[DFT (LDA)] Cd2Se2SnTe in P3m1, No. 156, at a pressure of 1.5 GPa: N(E) within ~0.2 eV of EF = 0.136 states/eV per atom
[DFT-r2SCAN] PtSn in Pm-3m, No. 221, same cell size and shape as CoSn: N(E) within ~0.2 eV of EF = 0.285 states/eV per atom, ⟨vF⟩ = 10.52 10⁵ m/s, shear modulus (VRH average) = 24.43 GPa, polycrystalline Young's modulus (Hill) = 71.64 GPa, elastic stiffness constant C11 = 356.7 GPa, elastic stiffness constant C12 = 350.1 GPa
[DFT (LDA)] siderite (FeCO3) in R-3c (remark: doubtful: the run may have ended in a false, metastable or unconverged electronic or spin state): N(E) within ~0.2 eV of EF = 1.060 states/eV per atom, spin polarization ratio near the Fermi energy = -100 %
[DFT-PBEsol] β-dimolybdenum nitride: N(E) within ~0.2 eV of EF = 0.682 states/eV per atom
[DFT-PBEsol] AuNi6Al in P4/mmm: N(E) within ~0.2 eV of EF = 1.154 states/eV per atom, spin polarization ratio near the Fermi energy = -46.78 %, highest spin moment of any atom = 0.386 μ_B
[BLYP] palladium silicide in Fm-3m, No. 225, +1.5% equibiaxial strain in (001): N(E) within ~0.2 eV of EF = 0.489 states/eV per atom, ⟨vF⟩ = 6.877 10⁵ m/s, E_strained − E_unstrained = -2.244 meV/atom, average in-plane normal stress (+ tensile, − compressive) = 0.226 GPa
[DFT (LDA)] CoNiPt2Si4 in Pm, No. 6, at a pressure of 6 GPa: N(E) within ~0.2 eV of EF = 0.283 states/eV per atom
[DFT-PBE] Si2TaV in Pmmm, No. 47: N(E) within ~0.2 eV of EF = 0.570 states/eV per atom
[DFT-PBE] neodymium gallate in Pm-3m, No. 221: N(E) within ~0.2 eV of EF = 1.436 states/eV per atom, spin polarization ratio near the Fermi energy = 100 %, highest spin moment of any atom = 2.881 μ_B; vs measured: NdGaO3 (Pnma): ordered moment 1.1 μB (for Nd, roughly, below about 1 K, by neutron diffraction, on a powder)
[DFT-PBEsol] BaMnPAs in I4/mmm (remark: doubtful): N(E) within ~0.2 eV of EF = 0.384 states/eV per atom
[DFT (LDA)] rock-salt yttrium phosphide in Fm-3m, No. 225: N(E) within ~0.2 eV of EF = 0.114 states/eV per atom
[DFT-r2SCAN] Ir2PdPt3Si3 in Amm2, No. 38: N(E) within ~0.2 eV of EF = 0.393 states/eV per atom
[DFT (LDA)] FeMnTi2 in P4/mmm, No. 123, +0.75% equibiaxial strain in (001): N(E) within ~0.2 eV of EF = 0.699 states/eV per atom, ⟨vF⟩ = 3.571 10⁵ m/s, spin polarization ratio near the Fermi energy = -31.17 %, highest spin moment of any atom = 0.597 μ_B
[DFT-PBEsol] ordered TiNiGe0.5Si1.5 in Pm, No. 6, +3% (001) biaxial strain, out-of-plane dimension fixed: N(E) within ~0.2 eV of EF = 0.671 states/eV per atom
[r2SCAN+rVV10] GePb2 in I-4m2: N(E) within ~0.2 eV of EF = 0.239 states/eV per atom
[DFT-PBEsol] fcc Ir in Fm-3m: N(E) within ~0.2 eV of EF = 0.905 states/eV per atom, ⟨vF⟩ = 7.937 10⁵ m/s, Tm = 2560 K; vs measured: melting point 2448 °C (fcc)
[DFT-PBEsol] ZrNbN2 in P4/mmm: N(E) within ~0.2 eV of EF = 0.459 states/eV per atom, ⟨vF⟩ = 8.011 10⁵ m/s
[DFT (LDA)] Au2Li in P-3m1, No. 164: N(E) within ~0.2 eV of EF = 0.254 states/eV per atom, ⟨vF⟩ = 11.89 10⁵ m/s
[DFT-PBEsol] lanthanum dicarbide in I4/mmm, No. 139, same cell size and shape as YC2: N(E) within ~0.2 eV of EF = 0.270 states/eV per atom, ⟨vF⟩ = 8.566 10⁵ m/s
[AM05] FGaH in F-43m, No. 216, at a pressure of 12 GPa: N(E) within ~0.2 eV of EF = 0.541 states/eV per atom, ⟨vF⟩ = 3.098 10⁵ m/s
[DFT-r2SCAN] NbOS in Cmmm: N(E) within ~0.2 eV of EF = 0.480 states/eV per atom
[DFT-PBE] Ir2B3 in C2/m: N(E) within ~0.2 eV of EF = 0.314 states/eV per atom
[DFT-PBEsol] Co6FeNi in Pm, No. 6 (remark: doubtful): N(E) within ~0.2 eV of EF = 1.054 states/eV per atom
[vdW-DF-cx] SSeV in P-6m2, No. 187, opposite spins on successive (0001) layers: N(E) within ~0.2 eV of EF = 0.622 states/eV per atom, spin polarization ratio near the Fermi energy = 29.01 %, highest spin moment of any atom = 0.734 μ_B, total energy referenced to the ferromagnetically initialised calculation = 3.20 meV per V atom